DFT results

crystal; symmetry; functional; remark; result; experimental value
CoPtSi; F-43m; r²SCAN; metallic, and in good metals electrons carry most of the heat; "electronic thermal conductivity from the Wiedemann–Franz law at 300 K 180 W/m·K; Pugh's ductility index (B/G) 2.06; longitudinal wave speed cL 4.95 km s⁻¹; transverse speed of sound 2.69 km s⁻¹; average elastic wave velocity vm 3.00 km s⁻¹; Debye temperature TD 372 K; minimum lattice thermal conductivity κ_min 1.0 W/m·K"; -
Zr4SiC3; P63/mmc; r²SCAN; metallic, and in good metals electrons carry most of the heat; "electronic thermal conductivity from the Wiedemann–Franz law at 300 K 25 W/m·K; Pugh's ductility index (B/G) 1.39; longitudinal wave speed cL 7.76 km s⁻¹; transverse speed of sound 4.70 km s⁻¹; average elastic wave velocity vm 5.20 km s⁻¹; Debye temperature TD 632 K; minimum lattice thermal conductivity κ_min 1.6 W/m·K"; -
NbMo5; Cmmm; r²SCAN; metallic, and in good metals electrons carry most of the heat; "electronic thermal conductivity from the Wiedemann–Franz law at 300 K 130 W/m·K; Pugh's ductility index (B/G) 2.24; longitudinal wave speed cL 6.41 km s⁻¹; transverse speed of sound 3.39 km s⁻¹; average elastic wave velocity vm 3.79 km s⁻¹; Debye temperature TD 448 K; minimum lattice thermal conductivity κ_min 1.2 W/m·K"; -
La3AgN3; P4/mmm; r²SCAN; metallic, and in good metals electrons carry most of the heat; "electronic thermal conductivity from the Wiedemann–Franz law at 300 K 20 W/m·K; Pugh's ductility index (B/G) 1.91; longitudinal wave speed cL 5.24 km s⁻¹; transverse speed of sound 2.91 km s⁻¹; average elastic wave velocity vm 3.24 km s⁻¹; Debye temperature TD 364 K; minimum lattice thermal conductivity κ_min 0.88 W/m·K"; -
Ba2Zn2SnSi; P-6m2; r²SCAN; metallic, and in good metals electrons carry most of the heat; "PBEsol Wiedemann-Franz electronic thermal conductivity κel at 300 K 12 W/m·K; Pugh's ductility index (B/G) 1.49; longitudinal wave speed cL 3.99 km s⁻¹; transverse speed of sound 2.37 km s⁻¹; average elastic wave velocity vm 2.63 km s⁻¹; Debye temperature TD 253 K; minimum lattice thermal conductivity κ_min 0.51 W/m·K"; -
CaZrAs2; R-3m; r²SCAN; metallic, and in good metals electrons carry most of the heat; "PBEsol Wiedemann-Franz electronic thermal conductivity κel at 300 K 25 W/m·K; Pugh's ductility index (B/G) 1.49; longitudinal wave speed cL 5.37 km s⁻¹; transverse speed of sound 3.20 km s⁻¹; average elastic wave velocity vm 3.54 km s⁻¹; Debye temperature TD 370 K; minimum lattice thermal conductivity κ_min 0.81 W/m·K"; -
HfNbCS; P-6m2; r²SCAN; metallic, and in good metals electrons carry most of the heat; "electronic thermal conductivity from the Wiedemann–Franz law at 300 K 20 W/m·K; Pugh's ductility index (B/G) 1.55; longitudinal wave speed cL 6.27 km s⁻¹; transverse speed of sound 3.69 km s⁻¹; average elastic wave velocity vm 4.09 km s⁻¹; Debye temperature TD 502 K; minimum lattice thermal conductivity κ_min 1.3 W/m·K"; -
Rh2ZnAl; Fm-3m; r²SCAN; metallic, and in good metals electrons carry most of the heat; "electronic thermal conductivity from the Wiedemann–Franz law at 300 K 230 W/m·K; Pugh's ductility index (B/G) 1.96; longitudinal wave speed cL 6.11 km s⁻¹; transverse speed of sound 3.36 km s⁻¹; average elastic wave velocity vm 3.75 km s⁻¹; Debye temperature TD 472 K; minimum lattice thermal conductivity κ_min 1.3 W/m·K"; -
TiNb2Mo5; I4/mmm; r²SCAN; metallic, and in good metals electrons carry most of the heat; "electronic thermal conductivity from the Wiedemann–Franz law at 300 K 110 W/m·K; Pugh's ductility index (B/G) 3.08; longitudinal wave speed cL 5.97 km s⁻¹; transverse speed of sound 2.84 km s⁻¹; average elastic wave velocity vm 3.20 km s⁻¹; Debye temperature TD 377 K; minimum lattice thermal conductivity κ_min 1.0 W/m·K"; -
Pd5ZnAl4; P4/mmm; r²SCAN; metallic, and in good metals electrons carry most of the heat; "electronic thermal conductivity from the Wiedemann–Franz law at 300 K 82 W/m·K; Pugh's ductility index (B/G) 3.17; longitudinal wave speed cL 5.37 km s⁻¹; transverse speed of sound 2.53 km s⁻¹; average elastic wave velocity vm 2.85 km s⁻¹; Debye temperature TD 351 K; minimum lattice thermal conductivity κ_min 0.99 W/m·K"; -
BaSrPd2Al4; Amm2; r²SCAN; metallic, and in good metals electrons carry most of the heat; "electronic thermal conductivity from the Wiedemann–Franz law at 300 K 27 W/m·K; Pugh's ductility index (B/G) 1.78; longitudinal wave speed cL 4.51 km s⁻¹; transverse speed of sound 2.55 km s⁻¹; average elastic wave velocity vm 2.84 km s⁻¹; Debye temperature TD 295 K; minimum lattice thermal conductivity κ_min 0.65 W/m·K"; -
TbCu4Al8; I4/mmm; r²SCAN; metallic, and in good metals electrons carry most of the heat; "electronic thermal conductivity from the Wiedemann–Franz law at 300 K 54 W/m·K; Pugh's ductility index (B/G) 1.56; longitudinal wave speed cL 6.29 km s⁻¹; transverse speed of sound 3.70 km s⁻¹; average elastic wave velocity vm 4.10 km s⁻¹; Debye temperature TD 495 K; minimum lattice thermal conductivity κ_min 1.3 W/m·K"; -
InSnTe2; R-3m; r²SCAN+rVV10; metallic, and in good metals electrons carry most of the heat; "charge-carrier thermal conductivity LσT at 300 K calculated with r²SCAN 12 W/m·K; Pugh's ductility index (B/G) 2.81; longitudinal wave speed cL 3.25 km s⁻¹; transverse speed of sound 1.60 km s⁻¹; average elastic wave velocity vm 1.79 km s⁻¹; Debye temperature TD 171 K; minimum lattice thermal conductivity κ_min 0.37 W/m·K"; Sn0.5In0.5Te (alloy, Fm-3m): Debye temperature 165.9 K (doped, calorimetric, T^3 term of the low-temperature heat capacity)
Ir5GaAl4; P4/mmm; r²SCAN; metallic, and in good metals electrons carry most of the heat; "electronic thermal conductivity from the Wiedemann–Franz law at 300 K 150 W/m·K; Pugh's ductility index (B/G) 2.27; longitudinal wave speed cL 5.34 km s⁻¹; transverse speed of sound 2.82 km s⁻¹; average elastic wave velocity vm 3.15 km s⁻¹; Debye temperature TD 394 K; minimum lattice thermal conductivity κ_min 1.1 W/m·K"; -
ScNi2Si; P6_3/mmc; r²SCAN; metallic, and in good metals electrons carry most of the heat; "electronic thermal conductivity from the Wiedemann–Franz law at 300 K 54 W/m·K; Pugh's ductility index (B/G) 1.85; longitudinal wave speed cL 6.66 km s⁻¹; transverse speed of sound 3.73 km s⁻¹; average elastic wave velocity vm 4.15 km s⁻¹; Debye temperature TD 518 K; minimum lattice thermal conductivity κ_min 1.4 W/m·K"; -
B2 AuZn; -; r²SCAN; metallic, and in good metals electrons carry most of the heat; "electronic thermal conductivity from the Wiedemann–Franz law at 300 K 70 W/m·K; Pugh's ductility index (B/G) 6.01; longitudinal wave speed cL 3.46 km s⁻¹; transverse speed of sound 1.28 km s⁻¹; average elastic wave velocity vm 1.45 km s⁻¹; Debye temperature TD 173 K; minimum lattice thermal conductivity κ_min 0.54 W/m·K"; -
Rh4Zn3Sb; I4/mmm; r²SCAN; metallic, and in good metals electrons carry most of the heat; "electronic thermal conductivity from the Wiedemann–Franz law at 300 K 160 W/m·K; Pugh's ductility index (B/G) 2.28; longitudinal wave speed cL 5.35 km s⁻¹; transverse speed of sound 2.81 km s⁻¹; average elastic wave velocity vm 3.14 km s⁻¹; Debye temperature TD 387 K; minimum lattice thermal conductivity κ_min 1.0 W/m·K"; -
CaGaSn; P6_3/mmc; r²SCAN; metallic, and in good metals electrons carry most of the heat; "electronic thermal conductivity from the Wiedemann–Franz law at 300 K 16 W/m·K; Pugh's ductility index (B/G) 1.41; longitudinal wave speed cL 4.31 km s⁻¹; transverse speed of sound 2.60 km s⁻¹; average elastic wave velocity vm 2.88 km s⁻¹; Debye temperature TD 291 K; minimum lattice thermal conductivity κ_min 0.61 W/m·K"; -
BaAgIn6; P4/mmm; r²SCAN; metallic, and in good metals electrons carry most of the heat; "PBEsol Wiedemann-Franz electronic thermal conductivity κel at 300 K 32 W/m·K; Pugh's ductility index (B/G) 2.31; longitudinal wave speed cL 3.20 km s⁻¹; transverse speed of sound 1.68 km s⁻¹; average elastic wave velocity vm 1.88 km s⁻¹; Debye temperature TD 185 K; minimum lattice thermal conductivity κ_min 0.40 W/m·K"; -
Sc3Se2S2; C2/m; r²SCAN; metallic, and in good metals electrons carry most of the heat; "electronic thermal conductivity from the Wiedemann–Franz law at 300 K 22 W/m·K; Pugh's ductility index (B/G) 1.43; longitudinal wave speed cL 5.69 km s⁻¹; transverse speed of sound 3.42 km s⁻¹; average elastic wave velocity vm 3.79 km s⁻¹; Debye temperature TD 407 K; minimum lattice thermal conductivity κ_min 0.91 W/m·K"; -
Sr3Mg6In5; Immm; r²SCAN; metallic, and in good metals electrons carry most of the heat; "electronic thermal conductivity from the Wiedemann–Franz law at 300 K 15 W/m·K; Pugh's ductility index (B/G) 1.64; longitudinal wave speed cL 3.98 km s⁻¹; transverse speed of sound 2.31 km s⁻¹; average elastic wave velocity vm 2.56 km s⁻¹; Debye temperature TD 253 K; minimum lattice thermal conductivity κ_min 0.53 W/m·K"; -
SrLaZnIn; F-43m; r²SCAN; metallic, and in good metals electrons carry most of the heat; "electronic thermal conductivity from the Wiedemann–Franz law at 300 K 12 W/m·K; Pugh's ductility index (B/G) 1.69; longitudinal wave speed cL 3.59 km s⁻¹; transverse speed of sound 2.06 km s⁻¹; average elastic wave velocity vm 2.29 km s⁻¹; Debye temperature TD 219 K; minimum lattice thermal conductivity κ_min 0.44 W/m·K"; -
Hf2GaC; R-3m; r²SCAN; metallic, and in good metals electrons carry most of the heat; "electronic thermal conductivity from the Wiedemann–Franz law at 300 K 41 W/m·K; Pugh's ductility index (B/G) 1.46; longitudinal wave speed cL 4.99 km s⁻¹; transverse speed of sound 2.99 km s⁻¹; average elastic wave velocity vm 3.30 km s⁻¹; Debye temperature TD 389 K; minimum lattice thermal conductivity κ_min 0.96 W/m·K"; -
TiTa2Si6; C222; r²SCAN; metallic, and in good metals electrons carry most of the heat; "electronic thermal conductivity from the Wiedemann–Franz law at 300 K 52 W/m·K; Pugh's ductility index (B/G) 1.21; longitudinal wave speed cL 7.14 km s⁻¹; transverse speed of sound 4.48 km s⁻¹; average elastic wave velocity vm 4.93 km s⁻¹; Debye temperature TD 606 K; minimum lattice thermal conductivity κ_min 1.5 W/m·K"; -